[DFT (PBEsol)] TiSiC2 (P63mc, hexagonal) (remark: doubtful): mean electronic dielectric constant ε∞ = 15.13, directionally averaged long-wavelength refractive index = 3.889
[DFT (PBEsol)] divanadium nitride (P42/mnm, tetragonal), lattice parameters set to Ti2N values: theoretical bandgap = 0.00 eV
[DFT (PBE)] CaAl2Si2-type BaCd2As2 (P-3m1, trigonal): density = 5.965 g/cc, average nearest-neighbor distance ⟨dNN⟩ = 2.896 Å, cell parameter a = 4.598 Å, c = 7.784 Å, average of the 6 shortest interatomic distances from the Ba site = 3.353 Å [measured: a = 4.492, c = 7.689 Å (powder X-ray diffraction)]
[PET-MAD-S 1.6 (machine-learned potential)] WReO6 (P4/mmm, tetragonal): frequency of the lowest Γ-point optical mode (negative values denote imaginary frequencies) = -58.40 1/cm
[DFT (PBE)] vanadia, ultrathin sheet, in-plane εxx = εyy = -0.75%: E_strain = 0.966 meV atom⁻¹, avg. in-plane σ2D (tension > 0) = -1.143 N/m
[PET-OMat-S (machine-learned potential)] Ga2ScAlN4 (R3m, rhombohedral): G_Hill = 128.9 GPa, VRH Young's modulus = 321.5 GPa, elastic tensor component C11 = 428.5 GPa, elastic tensor component C12 = 127.3 GPa, elastic tensor component C13 = 83.76 GPa, elastic tensor component C33 = 463.3 GPa
[GW (G0W0@LDA)] CsCuO (Cmcm, orthorhombic): theoretical minimum vertical band gap = 2.021 eV
[DFT (PBEsol)] TiNi2Ag (Fm-3m, cubic) (remark: doubtful: the cell is unstable against strain in DFT): elastic tensor component C11 = 160.8 GPa, elastic tensor component C12 = 185.9 GPa, elastic tensor component C44 = 74.55 GPa
[CHGNet 0.3.0+D3(BJ) (machine-learned potential)] w-boron nitride (P63mc, hexagonal): atomic volume = 5.9 Å3/atom [measured: BN (F-43m): volume 5.91 Å³/atom (diffraction)]
[revPBE] ScNbFe4 (P-6m2, hexagonal), at 2.5 GPa: theoretical bandgap = 0.00 eV
[DFT (PBEsol)] Sc3Ga2AlN6 (C2/m, monoclinic): average electron effective mass = 0.45 m_0
[SevenNet-l3i5+D3(BJ) (machine-learned potential)] Ga2Al2P3As (Amm2, orthorhombic), +1.8% shear deformation between [001] and [010]: E_strain = 1.103 meV atom⁻¹, shearing stress (τ) = 0.948 GPa
[rev-vdW-DF2] SnCdO2 (Cm): density = 6.993 g/cc, average nearest-neighbor distance ⟨dNN⟩ = 2.246 Å, cell parameter a = 4.743 Å, b = 4.639 Å, c = 11.38 Å, lattice angle β of the conventional cell = 93.23 degrees
[DFT-LDA] RuNiSi2 (P21, monoclinic), biaxially strained by -0.8% in the (100) plane: atomic volume = 11.7 Å3/atom
[DFT-LDA] B1 zirconium mononitride, at 10 GPa: atomic volume = 11.2 Å3/atom [measured: ZrN (Fm-3m) at ambient pressure: volume 11.99 Å³/atom (diffraction)]
[DFT (PBE)] cubic HfO2 (Fm-3m), at 3 GPa: cell parameter a = 5.063 Å, density = 10.77 g/cc, average nearest-neighbor distance ⟨dNN⟩ = 2.192 Å, average of the 8 shortest interatomic distances from the Hf site = 2.192 Å [measured: HfO2 (Fm-3m) at ambient pressure: a = 5.115 Å (diffraction); HfO2 (fluorite, Fm-3m) at ambient pressure: density 10.3 g/cm³ (high-temperature phase)]